DFT results

revPBE+D3(BJ) gives SrH4O3 (space group Pmc21) a CBM effective mass of 0.49 m_e.
DFT (PBE) gives a neutral N interstitial in marcasite-type RuAs2 (space group Pnnm) (24-atom cell) (remark: doubtful: the moment doesn't fit the electron count, so bands are partly filled on this k-mesh) a total spin moment ms of the cell of 0.871 μB and a largest single-site spin moment (m_max) of 0.195 μB.
DFT (r2SCAN) gives the (100) orthorhombic GeSc2Se2Te2 surface (space group Imm2) (8.3 Å film) an electron affinity (EA) of 3.96 eV.
DFT (PBE) gives Cd substituting for Mn (next to 2 Mn and 6 Te) in Mn3PdTe4 (space group C2/m) (1 in 12) an a-axis lattice constant of 14.17 Å, a unit cell dimension b of 4.194 Å, a length of lattice vector c of 7.240 Å, an average distance from the dopant site to its 8 nearest neighbors of 3.008 Å and a relative change in volume per atom of 1.977 %.
DFT (PBE) predicts that InGa2AlO6 (space group R3) has a CBM effective mass of 0.27 m_e.
DFT (PBEsol) gives orthorhombic ZrAsP (space group Pmc21) a volumetric mass density of 6.243 g/cm^3, a ⟨dNN⟩ of 2.647 Å, an a-axis lattice constant of 3.578 Å, a unit cell dimension b of 8.876 Å, a length of lattice vector c of 6.604 Å and an average distance between As and its 7 nearest neighbours of 2.732 Å.
DFT (PBEsol) gives the (010) orthorhombic HfPdSi surface (space group Pnma) (7.7 Å film) an E_vac − EF of 4.48 eV.
DFT (PBEsol) gives a V_Se⁰ center in tetragonal Li2Mg3As2Se (space group P4/mmm) (32-atom cell) a mean radial shift ⟨Δr⟩ of the defect's first neighbours (negative if inward) of -0.081 Å and a displacement d_max of the most displaced host atom of 0.246 Å.
DFT (PBE) predicts that the (100) tetragonal CoZrP2 surface (space group P4/nmm) (7.2 Å film) has an E_vac − EF of 4.51 eV.
MACE-MPA-0+D3(BJ) (machine-learned potential) predicts that a sheet of rhombohedral diantimony triselenide (1 layer) has a cleavage energy Ecl of 0.36 J m⁻².
DFT (r2SCAN) gives a (010) film of Ni2GeSi (about 12 Å thick (on the ordered crystal's own axes), with Ta for the outermost Ge) a density of states N(E) averaged over approximately EF ± 0.2 eV of 0.530 states/eV per atom.
rev-vdW-DF2 gives a sheet of HfS2 (space group P63/mmc) (2 layers) an ionisation energy of 6.80 eV.
DFT (PBE) gives a V_Sc⁰ center in tetragonal YScCo4B4 (space group P4/mmm) (40-atom cell) a mean radial shift ⟨Δr⟩ of the defect's first neighbours (negative if inward) of -0.023 Å and a displacement d_max of the most displaced host atom of 0.068 Å.
DFT (PBE) gives the (001) orthorhombic PtSn4 surface (space group Ccce) (6.5 Å film) a density of states N(E) averaged over approximately EF ± 0.2 eV of 0.521 states/eV per atom.
rSCAN predicts that a V_Ge⁰ center (site 2 of 2) in α-trigermanium tetranitride (28-atom cell) has a total spin moment ms of the cell of 4 μB and a largest single-site spin moment (m_max) of 0.657 μB.
SCAN gives a (100) film of InGa2P2As (about 8 Å thick (on the ordered crystal's own axes)) an ionisation energy of 5.38 eV.
DFT (PBEsol) predicts that the (11-20) rhombohedral MgCd4Se3Te2 surface (space group R3m) (8.8 Å film) has a calculated band gap of 1.50 eV.
DFT (r2SCAN) predicts that the (11-20) rhombohedral Ga5As4Sb surface (space group R3m) (6.1 Å film) (remark: doubtful: it includes the strain energy of another functional's geometry) has a specific surface energy of 0.68 J m⁻².
r2SCAN+rVV10 predicts that orthorhombic TiNiSi2 (space group Pmn21) has a density of states N(E) averaged over approximately EF ± 0.2 eV of 0.328 states/eV per atom.
r2SCAN+rVV10 gives A15 Nb3Ga (space group Pm-3n) a density of states N(E) averaged over approximately EF ± 0.4 eV of 1.202 states/eV per atom.
DFT (r2SCAN) predicts that the (110) surface of Al (space group Fm-3m) (14.2 Å film) has a density of states N(E) averaged over approximately EF ± 0.2 eV of 0.387 states/eV per atom.
DFT (LDA) gives orthorhombic Sc3CoC4 (space group Immm) an a-axis lattice constant of 3.377 Å, a unit cell dimension b of 4.261 Å, a length of lattice vector c of 11.74 Å, a volumetric mass density of 4.754 g/cm^3, a ⟨dNN⟩ of 1.847 Å and a shortest interatomic distance d_min of 1.442 Å. Experimentally, Sc3CoC4 (Immm) has a = 3.397, b = 4.374, c = 11.997 Å (orthorhombic high-temperature phase, 300 K, synchrotron powder XRD, on the paper's own axes).
rigid-ion Morse (force field) predicts that monoclinic scandium orthoaluminate (space group C2/m) has a volume per atom of 10.9 Å^3/atom. Measurements on ScAlO3 (Pnma) find a volume of 9.30 Å³/atom (283 K, diffraction).
DFT (LDA) predicts that a P_S center (site 1 of 3) in trigonal W2S3Se (space group P3m1) (16.7% P) (remark: doubtful) has a total spin moment ms of the cell of 0.160 μB and a largest single-site spin moment (m_max) of 0.099 μB.